First-principles data

DFT (r2SCAN) run on Ni6InSb (P-6m2) finished: volume = 12.5 Å³ per atom
DFT-PBEsol run on CuAg₄In₃ (P-6m2, no. 187) finished: volume = 19.0 Å³ per atom
r2SCAN+D4 run on RbMg4Sb3 (R-3m) finished: volume = 31.1 Å³ per atom
DFT (LDA) run on V3MoRu2 (P4/mmm) finished: volume = 13.2 Å³ per atom
AM05 run on Sr₂Ge (Fm-3m, no. 225) finished: volume = 36.6 Å³ per atom; vs lab value: Sr2Ge (Pnma): volume 33.67 Å³/atom (diffraction)
DFT (LDA) run on ZrTeHI (R3m) finished: volume = 21.8 Å³ per atom
rigid-ion Morse (force field) run on Sr₃GeO₅ (P-43m, no. 215), under 15 GPa pressure finished: volume = 15.0 Å³ per atom
r2SCAN+D4 run on La2S2BrI (Pmm2) finished: volume = 35.8 Å³ per atom
hybrid DFT (HSE06) run on Ti₂Pd₂Au₂InAl (P-4m2, no. 115) finished: volume = 16.4 Å³ per atom
r2SCAN+D3(BJ)+SOC run on W₂AuPd₃ (Pmm2, no. 25), +0.8% [001] uniaxial strain finished: volume = 15.0 Å³ per atom
r2SCAN+rVV10 run on h-BN finished: volume = 8.8 Å³ per atom; vs lab value: volume 9.04 Å³/atom (diffraction)
PET-MAD-S 1.6 (machine-learned potential) run on rock-salt VC finished: volume = 8.9 Å³ per atom; vs lab value: volume 9.14 Å³/atom (diffraction)
DFT (LDA) run on Cu₂GaBSe₄ (I-4, no. 82) finished: volume = 18.5 Å³ per atom
DFT (r2SCAN) run on Nb₂Ni₄Al₃Ge₃ (I4/mmm, no. 139), under 20 GPa pressure finished: volume = 12.2 Å³ per atom
HSE03 run on Sn₂SiGe₃ (P3m1, no. 156) finished: volume = 26.4 Å³ per atom
WC run on NiSn (P6₃/mmc, no. 194), -0.75% [0001] uniaxial strain finished: volume = 16.7 Å³ per atom; vs lab value: unstrained NiSn (P63/mmc): volume 18.18 Å³/atom (diffraction)